DFT results

Crystal & Symmetry & experiment & Method & E$_{f}$ [eV per atom] \\
\hline
barium palladium silicide (Ba$_{2}$PdSi) & P2$_{1}$/m, monoclinic & - & r²SCAN & -0.60 \\
beryllium aluminum oxide (Be$_{3}$Al$_{4}$O$_{9}$) & P$\bar{1}$, triclinic & - & r²SCAN & -3.05 \\
Bi$_{4}$Nb$_{10}$TcTeO$_{36}$ & P$\bar{1}$, triclinic & - & r²SCAN & -2.38 \\
ZrAl$_{2}$ (zirconium dialuminide) & I4$_{1}$/amd, tetragonal & ZrAl2 (P63/mmc): formation enthalpy = -162 kJ/mol (Knudsen effusion) & r²SCAN & -0.57 \\